Computed values

Ti5Rh4Al in P4/mmm, tetragonal was studied in HSE06, where its electronic density of states near the Fermi level (within about 0.2 eV) equals 0.773 states/eV per atom. Ca2Ir2Al in Immm (-0.75% uniaxial strain along [001]) was studied in vdW-DF-C09, where its electronic density of states near the Fermi level (within about 0.2 eV) equals 0.418 states/eV per atom. FeS in P6_3/mmc, hexagonal was studied in PBEsol, where its electronic density of states near the Fermi level (within about 0.2 eV) equals 1.065 states/eV per atom and its Fermi-surface average of vF equals 2.510 10⁵ m/s. NaZnSb in P4/nmm, tetragonal (+1.5% biaxial strain in the (001) plane) was studied in PBEsol, where its electronic density of states near the Fermi level (within about 0.2 eV) equals 0.142 states/eV per atom, its total energy per atom referenced to zero strain equals 2.069 meV per atom and its direction-averaged in-plane stress σip (positive for tension) equals 1.010 GPa. Within PBEsol, monoclinic NbTe2 (+1.5% biaxial strain in the (010) plane) is found to have an electronic density of states near the Fermi level (within about 0.2 eV) of 0.411 states/eV per atom, a total energy per atom referenced to zero strain of 2.582 meV per atom and a direction-averaged in-plane stress σip (positive for tension) of 1.295 GPa. Ni3Sn in P6_3/mmc, hexagonal was studied in HSE06, where its electronic density of states near the Fermi level (within about 0.2 eV) equals 0.336 states/eV per atom. Ni5PdSi3 in Amm2, orthorhombic was studied in BLYP, where its electronic density of states near the Fermi level (within about 0.2 eV) equals 0.285 states/eV per atom. Cr4BC in I422, tetragonal was studied in AM05, where its electronic density of states near the Fermi level (within about 0.2 eV) equals 0.843 states/eV per atom. Within HSE12s, La4PtZn2Pd in Pmm2 (on the lattice of La4PtNi2Pd) is found to have an electronic density of states near the Fermi level (within about 0.2 eV) of 0.884 states/eV per atom. Within PBEsol, Na4Ga3Ge in Pmm2, orthorhombic is found to have an electronic density of states near the Fermi level (within about 0.2 eV) of 0.468 states/eV per atom. Within mBEEF, TiCo2Sn in P4/mmm, tetragonal is found to have an electronic density of states near the Fermi level (within about 0.2 eV) of 0.228 states/eV per atom, a Fermi-surface average of vF of 5.212 10⁵ m/s, a spin polarization near the Fermi level of 55.03 % and a maximum local spin moment of 1.297 μ_B. Experimentally, TiCo2Sn (Fm-3m) has an ordered moment of 1.03 μB (for Co, Moment per Co). Y4Co3Zn in Pmm2, orthorhombic (-0.5% biaxial strain in the (010) plane) was studied in r2SCAN (remark: doubtful: it relaxed to a cell whose proportions differ from the given one's by over 8%), where its electronic density of states near the Fermi level (within about 0.2 eV) equals 0.696 states/eV per atom, its spin polarization near the Fermi level equals -24.37 %, its maximum local spin moment equals 1.576 μ_B, its total energy per atom referenced to zero strain equals 0.301 meV per atom and its direction-averaged in-plane stress σip (positive for tension) equals -0.475 GPa. Within PBEsol+SOC, Ti2CoCu in P4/mmm, tetragonal (on the lattice of Ti2CoAu) is found to have an electronic density of states near the Fermi level (within about 0.2 eV) of 1.397 states/eV per atom, a maximum local spin moment of 0.749 μ_B and a maximum on-site orbital magnetic moment (absolute value) of 0.039 μ_B. Within LDA, Y2FeC in Immm, orthorhombic (+1% biaxial strain in the (001) plane) is found to have an electronic density of states near the Fermi level (within about 0.2 eV) of 0.894 states/eV per atom, a Fermi-surface average of vF of 2.752 10⁵ m/s, a spin polarization near the Fermi level of 7.14 % and a maximum local spin moment of 0.645 μ_B. Within LDA (VWN), TiFe4Ir in F-43m (spins parallel) is found to have an electronic density of states near the Fermi level (within about 0.2 eV) of 1.330 states/eV per atom, a spin polarization near the Fermi level of -1.15 % and a maximum local spin moment of 1.504 μ_B. Ta2MoSe4Te2 in P3m1 was studied in HSE06, where its electronic density of states near the Fermi level (within about 0.2 eV) equals 0.539 states/eV per atom. Within vdW-DF-C09, Ti5MoRu4 in P4/mmm (+4.5% shear strain between [001] and [110]) is found to have an electronic density of states near the Fermi level (within about 0.2 eV) of 0.549 states/eV per atom. Within v2-sregTM, SrCu3 in R-3m is found to have an electronic density of states near the Fermi level (within about 0.2 eV) of 0.390 states/eV per atom and a Fermi-surface average of vF of 6.332 10⁵ m/s. Within PBEsol, CsIn2P in I41/amd is found to have an electronic density of states near the Fermi level (within about 0.2 eV) of 0.689 states/eV per atom. Within r2SCAN, TiNbMoCo in Imm2 is found to have an electronic density of states near the Fermi level (within about 0.2 eV) of 1.060 states/eV per atom, a Fermi-surface average of vF of 3.064 10⁵ m/s, a GH of 63.47 GPa, a VRH-averaged elastic modulus E of 171.9 GPa, a Voigt-Reuss-Hill Poisson ratio ν_VRH of 0.354 and a longitudinal wave velocity of the polycrystalline aggregate of 5.862 km/s. Within AM05, AlB2-type CrB2 is found to have an electronic density of states near the Fermi level (within about 0.2 eV) of 0.833 states/eV per atom, a Fermi-surface average of vF of 2.869 10⁵ m/s, a spin polarization near the Fermi level of 26.44 % and a maximum local spin moment of 0.204 μ_B. Experiment gives it an ordered moment of 0.5 μB (hexagonal C32 (AlB2-type), single crystal, for Cr, neutron scattering). Within LDA, CaCoGe in P4/nmm (at 6 GPa) is found to have an electronic density of states near the Fermi level (within about 0.2 eV) of 0.730 states/eV per atom. Within WC, NaCl-type CoN is found to have an electronic density of states near the Fermi level (within about 0.2 eV) of 1.492 states/eV per atom, a Fermi-surface average of vF of 1.951 10⁵ m/s, a spin polarization near the Fermi level of -29.87 % and a maximum local spin moment of 0.151 μ_B. Within WC, ZrVCu2Ge4 in P4mm, tetragonal is found to have an electronic density of states near the Fermi level (within about 0.2 eV) of 0.285 states/eV per atom.